BCLa2Rh6 (space group Fm-3m) by PBEsol → volume 14.9 Å³ per atom
AlI8InY2 (space group P-1) by rVV10 → calculated bandgap energy 0.81 eV
Ta3W2Zr (space group P4/mmm), +2% [001] uniaxial strain by HSE06 → electronic density of states near the Fermi level (within about 0.2 eV) 0.774 states/eV per atom, E(ε) − E(0) 3.919 meV/atom, stress along the uniaxial loading direction (positive for tension) 3.458 GPa
AgMgRuZr (space group P4mm), lattice fixed to that of MgZrRuRh by TM → electronic density of states near the Fermi level (within about 0.2 eV) 0.580 states/eV per atom, average Fermi velocity 3.704 10⁵ m/s
CsLiO4Os (space group I-4) by r2SCAN → mass density 4.394 g/cm^3, ⟨d_NN⟩ 1.995 Å, cell parameter a 6.169 Å, length of lattice vector c 7.826 Å, average Li-site bond length (4 nearest neighbors) 2.041 Å
BeP4Si2Zn (space group I-4) by r2SCAN → volume 17.8 Å³ per atom
AlCuGaNi (space group P4mm) by r2SCAN → mass density 7.347 g/cm^3, ⟨d_NN⟩ 2.498 Å, cell parameter a 2.907 Å, length of lattice vector c 5.856 Å, average Cu-site bond length (14 nearest neighbors) 2.714 Å
SnPbGe3Si3 (space group Pm), -0.8% biaxial strain in the (001) plane by GFN1-xTB (tight binding) → lowest q = 0 optical phonon frequency ν_opt (minus sign if imaginary) -25.98 cm-1
LiYS2 (space group I41/amd), +1.6% biaxial strain in the (001) plane by PBEsol → lowest q = 0 optical phonon frequency ν_opt (minus sign if imaginary) 103.9 cm-1, relative permittivity ε_r (electronic contribution, averaged over directions) 6.264, n_∞ (orientational average) 2.503, n_e − n_o -0.034
C2La4SiSnY2 (space group I4/mmm) by r2SCAN → electronic density of states near the Fermi level (within about 0.4 eV) 0.498 states/eV per atom, highest Γ-point phonon frequency of the simulation cell 446.4 cm-1
ferroelectric LiTaO3 (space group R3c), +3% uniaxial strain along [0001], other dimensions held by r2SCAN → calculated bandgap energy 4.27 eV; vs observed: unstrained LiTaO3 (near-stoichiometric ferroelectric LiTaO3, R3c): optical gap 4.7 eV (UV-visible-NIR absorption)
AgAuPtY (space group I-4m2), uniaxially strained by +1% along [001], zero transverse strain by r2SCAN → electronic density of states near the Fermi level (within about 0.2 eV) 0.467 states/eV per atom, average Fermi velocity 5.132 10⁵ m/s, E(ε) − E(0) 0.976 meV/atom, stress along the uniaxial loading direction (positive for tension) 1.802 GPa
Au3Cu (space group Pm-3m), -1% biaxial strain in the (110) plane by PBEsol → volume 15.6 Å³ per atom; vs observed: unstrained Au3Cu (Pm-3m): volume 15.76 Å³/atom (diffraction)
Mo2SSeTe2 (space group R3m), +2.4% (0001) biaxial strain by rVV10 (remark: without LO-TO splitting) → highest optical phonon frequency at Γ 372 cm-1
Mg3S3SeZn (space group R3m), +1.5% (11-20) biaxial strain by r2SCAN → ε_zz (z normal to the (11-20) plane) -1.197 %
Ta3Nb3As3Sb2P (space group C2), -2.25% biaxial strain in the (001) plane by r2SCAN → E(ε) − E(0) 23.49 meV/atom, average in-plane normal stress (+ tensile, − compressive) -9.516 GPa